First-principles data

We ran DD-RSH-CAM on K2P3 (Fmmm, no. 69) and found that its calculated VBM–CBM gap is 1.90 eV. When Na2CdS2 (Pbcn) is calculated with DFT-HSE06, the calculated VBM–CBM gap is 2.89 eV. When K4Au2Te (Cmmm) is calculated with DFT-r2SCAN, the calculated VBM–CBM gap is 1.40 eV. When ferruccite (NaBF4) (Cmcm) is calculated with an optimally tuned hybrid, the calculated VBM–CBM gap is 14.95 eV. We ran DFT-r2SCAN on CoBe3 (P3m1, no. 156) and found that its calculated VBM–CBM gap is 0.00 eV. We ran G0W0 with spin-orbit coupling on Sr2LuTaO6 (R-3, no. 148) and found that its calculated VBM–CBM gap is 5.48 eV. When Ag2BeSiS4 (I-4, no. 82) is calculated with DFT-r2SCAN, the calculated VBM–CBM gap is 2.70 eV. We ran DFT-HSE06 on Cs2KP (F-43m, no. 216) and found that its calculated VBM–CBM gap is 1.80 eV. We ran DFT-HSE06 on lithium hexafluorophosphate (P4_2nm, no. 102) and found that its calculated VBM–CBM gap is 10.56 eV. We ran DFT-r2SCAN on Lu12Ni5Zn2 (Imm2, no. 44) and found that its calculated VBM–CBM gap is 0.00 eV. When NaCaP (F-43m, no. 216) is calculated with r2SCANh, the calculated VBM–CBM gap is 2.69 eV. When NaBi3O4Cl2 (Amm2, no. 38) is calculated with G0W0 with spin-orbit coupling, the calculated VBM–CBM gap is 3.63 eV. Experiment gives NaBi3O4Cl2 (alloy, I4/mmm) a band gap of 3.04 eV (UV-vis diffuse reflectance). When Ag2Mg2TeO6 (C2/m, no. 12) is calculated with DFT-HSE06, the calculated VBM–CBM gap is 2.62 eV. We ran DFT-PBE on half-Heusler GdPdBi and found that its calculated VBM–CBM gap is 0.00 eV. When it is measured, the band gap is 0.08 eV (polycrystal, Arrhenius slope of high-temperature resistivity). When LiGdS2 (R-3m, no. 166) is calculated with DFT-PBE, the calculated VBM–CBM gap is 1.82 eV. We ran DFT-r2SCAN on Cs2NaRuF6 (Fm-3m) and found that its calculated VBM–CBM gap is 0.86 eV.